DFT results

| compound | space group | functional | remark | result | expt. |
|---|---|---|---|---|---|
| Ac4B4Br5 | C2/m | r²SCAN+rVV10 | - | interband part of Im ε(ω) at a photon energy of 0.5 eV 2.4; interband part of Im ε(ω) at a photon energy of 0.75 eV 15; interband part of Im ε(ω) at a photon energy of 1 eV 7.8; interband part of Im ε(ω) at a photon energy of 1.25 eV 3.2; interband part of Im ε(ω) at a photon energy of 1.5 eV 2.8; interband part of Im ε(ω) at a photon energy of 2 eV 3.4 | - |
| Cs2NaEuCl6 | Fm-3m | r²SCAN+rVV10 | - | μ_0M_s 0.23 T | - |
| YbPt3 | Pm-3m | r2SCAN meta-GGA | - | mean Bader atomic volume of ytterbium 12.2 Å3; mean Bader atomic volume of platinum 18.4 Å3 | - |
| FrNaFe2Cl8 | C2/m | HSE06 hybrid DFT | - | theoretical smallest direct band-gap energy E_g,dir 3.67 eV; theoretical energy gap including spin-orbit interaction 3.61 eV | - |
| Ca4PdZn3 | Pmm2 | r2SCAN meta-GGA | - | reflectivity at 450 nm 59 %; reflectivity at 550 nm 70 %; reflectivity at 633 nm 68 %; reflectivity at 650 nm 70 % | - |
| Cs2GaBr5 | I4mm | r²SCAN+rVV10 shifted to the HSE06 gap | - | long-wavelength refractive index 1.76; clamped-ion dielectric permittivity ε(∞) 3.11; refractive index at 589 nm 1.80; long-wavelength birefringence 0.051; Δn at 589 nm 0.061; Abbe's number 27 | - |
| TiNiPt2 | I4/mmm | r2SCAN meta-GGA | - | mean Bader atomic volume of titanium 8.7 Å3; mean Bader atomic volume of nickel 11.3 Å3; mean Bader atomic volume of platinum 17.9 Å3 | - |
| Ba2GeTe3 | C2/c | r²SCAN+rVV10 | - | minimum germanium–tellurium bond distance d_min 2.74 Å; minimum barium–tellurium bond distance d_min 3.43 Å | - |
| LiU2O6 | Pnn2 | HSE06 hybrid DFT | - | theoretical electronic band gap 2.95 eV | - |
| SiH2S | Pmmn | r²SCAN+rVV10 | - | energy above the hull (EAH) 17 meV/atom; cohesive energy per atom 3.42 eV atom⁻¹; ρ_calc 1.62 g/cm^3 | - |
| La3Te4Br | Pnma | r²SCAN+rVV10 | - | main component V_zz of the EFG tensor at Br 8.04 ×10²¹ V/m²; EFG asymmetry parameter η at the Br site 0.18; size of the Br NMR quadrupolar coupling C_Q 60.0 MHz; highest ν_NQR(Br) 30.2 MHz | - |
| FeU2S5 | C2/c | r2SCAN meta-GGA | - | theoretical electronic band gap 0.64 eV | - |
| ErRuGe | Pnma | r2SCAN meta-GGA | - | Er 5d partial density of states at the Fermi level per eV per Er atom 0.69; Ru 4d partial density of states at the Fermi level per eV per Ru atom 0.90; Ge 4s partial density of states at the Fermi level per eV per Ge atom 0.024; Ge 4p partial density of states at the Fermi level per eV per Ge atom 0.49 | - |
| CaTiO3 (calcium titanate) | R-3 | r2SCAN meta-GGA | - | theoretical smallest direct band-gap energy E_g,dir 4.15 eV | CaTiO3 (orthorhombic perovskite, Pnma): smallest direct gap = 3.5 eV (Gamma-Gamma, approximate) |
| V2Co3Ir3 | Pmmm | r2SCAN meta-GGA | - | formation enthalpy -0.28 eV atom⁻¹ | - |
| Ti3WC4 | I4/mmm | r2SCAN meta-GGA | - | mean interband ε″ (800–2500 nm) 22 | - |
| Sc3Al2Ge4 | C2/m | r2SCAN meta-GGA | - | elastic tensor component C46 10.3 GPa | - |
| RbKMgH4 | Cmcm | r2SCAN meta-GGA | - | main component V_zz of the EFG tensor at Rb -0.48 ×10²¹ V/m²; EFG asymmetry parameter η at the Rb site 0.93; size of the Rb NMR quadrupolar coupling C_Q 1.56 MHz; highest ν_NQR(Rb) 0.885 MHz; main component V_zz of the EFG tensor at K 0.26 ×10²¹ V/m²; EFG asymmetry parameter η at the K site 0.60 | - |
| LaSnSb2 | C222_1 | r²SCAN+rVV10 | - | La 5d orbital occupancy per atom 2.2; La 4f orbital occupancy per atom 0.2; DOS-weighted average of E − E_F over occupied La 4f states -1.49 eV; Sn 5s orbital occupancy per atom 1.5; DOS-weighted average of E − E_F over occupied Sn 5s states -7.38 eV; Sn 5p orbital occupancy per atom 2.4 | - |
| K3Ca2NpO6 | C2/m | r2SCAN meta-GGA | - | magnetic moment per atom 0.17 μ_B/atom | - |
| CaBeTeO5 | C2/c | r2SCAN meta-GGA | - | theoretical electronic band gap 3.44 eV | - |
| NaBaTbBr6 | P-31c | HSE06 hybrid DFT | 4f levels left out | theoretical smallest direct band-gap energy E_g,dir 5.69 eV | - |
| PbCu2MnCl8 | P-1 | r²SCAN+U+rVV10 | - | D(E_F) with spin-orbit interaction 0.28 per eV per atom | - |
| Bi4O7 | P-1 | HSE06 hybrid DFT | - | theoretical smallest direct band-gap energy E_g,dir 2.33 eV; theoretical energy gap including spin-orbit interaction 2.14 eV; theoretical lowest direct energy gap with spin–orbit effects 2.27 eV | band gap = 1.82 eV (powder, UV-vis diffuse reflectance) |